Simulation summary

We ran r2SCAN on CaMgIn (P4/nmm) and found that its ΔH$_{f}$ is -0.42 eV per atom.

We ran PBEsol on CaHgAs (C2/m) and found that its a is 10.23 Å, its unit-cell parameter b is 4.320 Å, its length of lattice vector c is 6.877 Å, its density ρ is 7.019 g cm⁻³, its mean nearest-neighbour (NN) spacing is 2.784 Å and its average distance from Ca to its 9 nearest neighbors is 3.170 Å.

When the (110) facet of arsenopyrite-type FeAsSe (11.8 Å slab) is calculated with r²SCAN+rVV10, the largest single-site spin moment (m$_{max}$) is 2.780 Bohr magnetons.

We ran HSE06 on the (001) facet of GaMoO$_{4}$F (P4/nmm) (8.0 Å slab) and found that its surface energy per unit area is 0.22 J m⁻².

We ran r2SCAN on Ir$_{Ru}$[0] in MgTaRuIr (F$\bar{4}$3m) (32-atom supercell) and found that its mean outward NN displacement Δr around the defect is 0.012 Å and its greatest distance moved by any host atom is 0.016 Å.

When an atomically thin sheet of MoTe$_{2}$ (molybdenum ditelluride) (P$\bar{6}$m2) (1L) is calculated with HSE12, the electron affinity χ is 3.65 eV. In experiments on MoTe2 (P63/mmc), the electron affinity is 4.14 eV (film, 5.6 nm, UPS valence edge combined with the Tauc gap).

When NiPd3Cu2Sn2 (Pmmm) is calculated with HSEsol+SOC, the volume is 14.4 Å3/atom.

When Sr$_{2}$Pd$_{4}$As$_{3}$ (I$\bar{4}$m2) is calculated with LDA, the DOS near E$_{F}$ (about ±0.4 eV) is 0.439 states/eV per atom.

We ran PBEsol on Sr2NiPt5Ga8 (Cm) (middle pair) and found that its DOS near E$_{F}$ (about ±0.4 eV) is 0.447 states/eV per atom.

We ran PBEsol on the (010) facet of HgSn$_{3}$SbAs (P2$_{1}$/m) (8.2 Å slab) and found that its vacuum work function is 4.29 eV.

When the (001) surface of SrZrO3 (C2/c) (5.5 Å film) is calculated with r2SCAN, the computed E$_{g}$ is 3.84 eV.

When orthorhombic Ca₂HfThBr₁₂ (Pmm2) is calculated with r²SCAN+rVV10 (remark: doubtful: it includes the strain energy of another functional's geometry), the ΔH$_{f}$ is -2.09 eV per atom.

We ran PET-MAD-S 1.6 (machine-learned potential) on Nb$_{5}$V (C2/m) and found that its volume is 17.5 Å3/atom.

We ran optB88-vdW on the (100) facet of Zr$_{2}$FeSi$_{2}$ (P4/mbm) (9.2 Å slab) (remark: doubtful: it includes the strain energy of another functional's geometry) and found that its surface energy per unit area is 2.17 J m⁻².

We ran sX-LDA on the (11$\bar{2}$0) facet of NaCd$_{4}$P$_{3}$ (R$\bar{3}$m) (4.3 Å slab) and found that its computed E$_{g}$ (direct) is 0.900 eV.

We ran r2SCAN on Zr$_{i}$[0] in BaZrIr (P4/nmm) (24-atom supercell) and found that its DOS near E$_{F}$ (about ±0.4 eV) is 0.842 states/eV per atom.